Computed values

Ba3CaGe2 (space group Ibam) by r2SCAN -> quadrupole coupling size (Ge) 9.85 MHz, highest NQR line (Ge) 1.61 MHz
monoclinic CsBaVTe4 (cesium barium vanadium telluride) (space group P21/m, monoclinic) by r2SCAN+rVV10 -> volume 39 Å³/atom
Li4TlSbO6 (space group C2) by r2SCAN -> field gradient Vzz (Tl) 11.4 ×10²¹ V/m², field gradient's asymmetry (Tl) 0.13, field gradient Vzz (Sb) -0.70 ×10²¹ V/m², field gradient's asymmetry (Sb) 0.41, quadrupole coupling size (Sb) 9.13 MHz, highest NQR line (Sb) 2.66 MHz
C6H15ClN2S (space group P-1) by r2SCAN+rVV10 -> energy above hull 117 meV/atom, cohesive energy 4.04 eV/atom, density 1.33 g/cm³
monoclinic NpTl3I2Br6 (space group C2/m, monoclinic) by r2SCAN+U -> electrons per atom (filled shells, I 5p) 5.2, band centre from the valence band top (filled shells, I 5p) -1.45 eV, electrons per atom (filled shells, Br 4p) 5.3, band centre from the valence band top (filled shells, Br 4p) -2.31 eV
rhombohedral Mg4Ni5Bi4 intermetallic (space group R3m, rhombohedral) by r2SCAN -> energy of formation -0.1 eV/atom
tetragonal Y2ScPt3Si4 (yttrium scandium platinum silicide) (space group P-4m2, tetragonal) by r2SCAN -> calculated band gap 0.0 eV
monoclinic Dy3SbO3 (space group C2/m, monoclinic) by r2SCAN shifted to the HSE06 gap -> refractive index at 589 nm (at 14° from a) 2.85, refractive index at 589 nm (along b) 3.44, refractive index at 589 nm (at 42° from c) 3.18
tetragonal Au13Zn3 intermetallic (space group P4mm, tetragonal) by r2SCAN -> interband ε2 (3 eV) 9.0, interband ε2 (5 eV) 4.4
juangodoyite Na2CuC2O6 by r2SCAN+U -> volume 12 Å³/atom; vs experiment: volume 11.61 Å³/atom (diffraction)
tetragonal PdBaGeSi2 (space group I4mm, tetragonal) by r2SCAN -> interband ε2 (3 eV) 16, interband ε2 (5 eV) 7.6
monoclinic PaLi3Ge2Se6 (space group C2/m, monoclinic) by r2SCAN -> calculated band gap 1.1 eV
rhombohedral Mg2Pd3As (magnesium palladium arsenide) (space group R-3m, rhombohedral) by r2SCAN -> elastic constant (C11) 166 GPa, elastic constant (C12) 90.2 GPa, elastic constant (C13) 89.1 GPa, elastic constant (C33) 223 GPa, elastic constant (C44) 37.3 GPa, elastic constant (C14) 7.8 GPa
monoclinic Sc4CoPt intermetallic (space group C2/c, monoclinic) by r2SCAN -> net moment 0.0 μB/atom
Li2SrNbF8 (space group I-4) by r2SCAN -> electron density of states mass 7.2 m_e, effective density of conduction states at 300 K 4.8e+20 per cm³, distance to the next conduction band of its spin 0.80 eV, distance to the conduction bottom of the other spin 0.59 eV, hole density of states mass 25 m_e, effective density of valence states at 300 K 3.1e+21 per cm³
triclinic Tl2SrCrCl6 (thallium strontium chromium chloride) (space group P-1, triclinic) by r2SCAN+U+rVV10 -> electron density of states mass 3.1 m_e, effective density of conduction states at 300 K 1.4e+20 per cm³, distance to the next conduction band of its spin 0.70 eV, distance to the conduction bottom of the other spin 0.67 eV, hole mass 2.9 m_e, hole density of states mass 4.4 m_e
V8Ga2C3N3 (space group P-3m1) by r2SCAN -> plasma frequency 1.73 eV, rms Fermi velocity 1.57 ×10⁵ m/s, resistivity times mean free path 29.8 ×10⁻¹⁶ Ω m², lowest plasma frequency 0.49 eV, highest plasma frequency 2.09 eV, resistivity times mean free path along best axis 20.5 ×10⁻¹⁶ Ω m²
CoRh7 (space group Fm-3m) by r2SCAN -> bulk modulus 268 GPa
Np2O5Cl4 (space group P-1) by r2SCAN shifted to the HSE06 gap+SOC -> refractive index at 589 nm (at 35° from a) 2.05, refractive index at 589 nm (at 17° from c) 2.73, refractive index at 589 nm (at 48° from b) 3.21
Ti4NbCo3 (space group Pmmm) by r2SCAN+SOC -> magnetic anisotropy constant 0.051 MJ/m³, magnetic anisotropy energy 0.012 meV per magnetic atom, spin magnetisation 0.15 T
monoclinic Y2Zr3Rh4 intermetallic (space group P21/c, monoclinic) by r2SCAN -> states at the Fermi level 0.54 per eV per atom
Sr3Rh2Ge7 (space group Cmmm) by r2SCAN -> states at the Fermi level per eV per atom of its element (Sr 4d) 0.29, states at the Fermi level per eV per atom of its element (Rh 4d) 0.59, states at the Fermi level per eV per atom of its element (Ge 4s) 0.058, states at the Fermi level per eV per atom of its element (Ge 4p) 0.40
tetragonal MgPd9In2 intermetallic (space group P4/mmm, tetragonal) by r2SCAN -> field gradient Vzz (Mg) 0.06 ×10²¹ V/m², field gradient's asymmetry (Mg) 0.00, quadrupole coupling size (Mg) 0.284 MHz, highest NQR line (Mg) 0.085 MHz, field gradient Vzz (In) -0.26 ×10²¹ V/m², field gradient's asymmetry (In) 0.00
monoclinic TmNbO4 (thulium niobium oxide) (space group C2/c, monoclinic) by r2SCAN -> electron mass (at 11° from c) 1.2 m_e, electron mass (at 11° from the normal to the bc plane) 2.0 m_e, electron mass (along b) 6.3 m_e
orthorhombic NiAlSi (nickel aluminum silicide) (space group Pnma, orthorhombic) by r2SCAN -> quadrupole coupling size (Al) 1.81 MHz, highest NQR line (Al) 0.481 MHz, field gradient Vzz (Si) -1.00 ×10²¹ V/m², field gradient's asymmetry (Si) 0.54
Sr3WN3 (space group Cmcm) by r2SCAN -> net spin moment (with spin-orbit coupling) 0.62 μB per formula unit
HfTiAu4 (space group P4/mmm) by r2SCAN -> net moment 0.1 μB/atom
triclinic C10H6N2O4 (space group P-1, triclinic) by r2SCAN+rVV10 -> hole mass (along a) 2.0 m_e, hole mass (at 18° from the normal to the ac plane) 20 m_e, hole mass (at 14° from [01−1]) 42 m_e
rhombohedral Tm6PuO12 (thulium plutonium oxide) (space group R-3, rhombohedral) by r2SCAN -> effective density of valence states at 300 K 7e+20 per cm³, distance to the next valence band of its spin 0.60 eV, distance to the valence top of the other spin 0.74 eV
ErScO2Se (space group P21/m) by r2SCAN -> distance to the next valence band 0.29 eV
rhombohedral Cu3O2 (copper oxide) (space group R-3m, rhombohedral) by r2SCAN -> log moment slope with log volume 0.34, hydrostatic bulk modulus 54.8 GPa
Nb2V4C3P3 (space group C2/c) by r2SCAN -> colour CIELAB (L*) 77, colour CIELAB (a*) 0.00, colour CIELAB (b*) 4, colour CIELAB (C*) 4